First-principles data

| Formula | Space group | Case | Theory | Remark | Result | observed |
|---|---|---|---|---|---|---|
| Re$_{2}$B | I4/mcm | - | LDA | - | computed band gap 0.00 eV | Re2B (hexagonal): band gap 0 eV (a metal, no gap) |
| altaite (lead telluride) | - | (001) slab, t$_{film}$ = 19.7 Å | HSE06 | - | computed band gap 1.54 eV | bulk PbTe (rock salt, Fm-3m): band gap 0.19 eV (4 K, earlier experiment) |
| Nb2AsP | Imm2 | - | PW91 | doubtful: it includes the strain energy of another functional's geometry | energy of formation -0.82 eV/atom | - |
| Ga3Al3As3Sb2P | P31m | - | MACE-MPA-0+D3(BJ) (machine-learned potential) | - | energy of formation -0.30 eV/atom | - |
| omega-phase hafnium | - | - | PBE | - | density of states within about 0.2 eV of the Fermi level 0.766 states/eV per atom; mean Fermi velocity 3.784 10⁵ m/s | - |
| sodium carbide (NaC) | I4$_{1}$/acd | (110) slab, t$_{film}$ = 4.7 Å | PBEsol | - | mean distance to the nearest neighbour 1.874 Å; distance between the film's outermost nuclei 3.259 Å; shortest distance between two atoms 1.262 Å | - |
| Co$_{3}$FeB$_{2}$ | Fmm2 | (110) slab, t$_{film}$ = 5.5 Å | r2SCAN | - | net moment 1.12 μB/atom | - |
| Ge$_{4}$Si$_{3}$C | Cm | (010) slab, t$_{film}$ = 9.4 Å | LDA | - | ionization energy 4.89 eV | - |
| SnGeBi4Te8 | C2/m | - | r²SCAN+rVV10 | doubtful | hole mass (harmonic mean over directions) 0.376 m_e | - |
| calcite calcium carbonate | R$\bar{3}$c | - | PBE+D3 | - | computed band gap 5.08 eV | - |
| AlB2-type titanium diboride | - | - | r2SCAN | - | lattice constant a 3.025 Å; lattice constant c 3.223 Å | a = 3.028, c = 3.228 Å |
| TeSe$_{5}$ | P1 | P replacing Se (P$_{Se}$) (site 3 of 5), substituted fraction x = 1/25 | PBEsol | doubtful: the cells may differ in a second way, such as a distortion that only some of them made, so their differences needn't come from the stated change | mean distance from the doped site to its 2 nearest neighbours 2.400 Å | - |
| TlCl | Fm-3m | - | HSE06@PBE | - | computed band gap 3.26 eV | TlCl (cubic, Pm-3m): band gap 3.2 eV |
| 2H-molybdenum ditelluride | P6$_{3}$/mmc | freestanding sheet, thickness 1 layer | r²SCAN+rVV10 | - | cleavage energy 0.36 J/m2 | - |
| ordered InP$_{0.2}$As$_{0.8}$ | Cm | neutral vacancy on the As sublattice (V$_{As}$) (site 1 of 4), 30-atom supercell, elemental reference states | r2SCAN | doubtful | defect formation energy 2.88 eV | - |
| VTiSi$_{4}$ | P2/c | (001) slab, t$_{film}$ = 5.8 Å | PBE | - | density of states within about 0.2 eV of the Fermi level 0.621 states/eV per atom | - |
| Sc6B2TlSn | Fm-3m | - | PBE | - | density of states within about 0.4 eV of the Fermi level 0.522 states/eV per atom | - |
| ordered SnSe$_{0.5}$Te$_{0.5}$ | R$\bar{3}$m | (11$\bar{2}$0) slab, t$_{film}$ = 6.5 Å | revTPSS | - | work function 4.26 eV | - |
| Mg$_{2}$Li | R32 | (10$\bar{1}$0) slab, t$_{film}$ = 4.7 Å | LDA | - | work function 2.81 eV | - |
| AuAg4In3 | P-6m2 | Mg substituting for In (next to 12 In), 1 in 12 | PBE | doubtful | density of states within about 0.4 eV of the Fermi level 0.297 states/eV per atom | - |
| PtHfSnSe$_{6}$ | - | freestanding sheet | PBE | - | ionization energy 5.75 eV | - |
| Al4PAs3 | R3m | - | WC | - | computed widest gap near the Fermi level 1.270 eV; computed gap between filled and empty levels 1.270 eV | - |
| LaNbN2Cl2 | R3m | sheet, 1 layer | optB88-vdW | doubtful | electron affinity 5.64 eV | - |
| CsCl-type cesium iodide | - | (110) slab, t$_{film}$ = 19.1 Å | PBEsol | - | electron affinity 1.48 eV | CsI (Pm-3m): electron affinity 0.1 eV |
| pyrochlore lanthanum dititanate | - | Nb replacing Ti (Nb$_{Ti}$), substituted fraction x = 1/8 | PBEsol | - | substitution energy 1.59 eV | - |
| Ga3NAs2 | Imm2 | (100) surface, 3.8 Å film | PET-MAD-S 1.6 (machine-learned potential) | - | surface energy 0.45 J/m2 | - |
| Sn2GeSiO8 | C2 | - | PBE | doubtful: it includes the strain energy of another functional's geometry | energy of mixing from Ge3SiO8 and Sn3SiO8 in the C2 structure 74 meV/atom | - |
| Ni2Al5 | P63/mmc | neutral Al vacancy (next to 6 Al and 6 Ni), 28-atom cell, Ni-rich | PBEsol | - | defect formation energy 0.34 eV | - |
| TiSnF8 | Cmmm | - | LDA | - | volume 11.6 Å³/atom | - |
| epsilon-ditungsten carbide | - | neutral H interstitial (H$_{i}$), supercell size: 27 atoms | r2SCAN | - | density of states within about 0.4 eV of the Fermi level 0.517 states/eV per atom | - |
| TaNbN2 | P-6m2 | - | PBEsol | - | elastic constant C13 187.1 GPa; elastic constant C33 672.8 GPa; elastic constant C44 220.2 GPa | - |
| Nb$_{2}$SiN | P4/mmm | - | r2SCAN | - | density of states within about 0.4 eV of the Fermi level 0.562 states/eV per atom | - |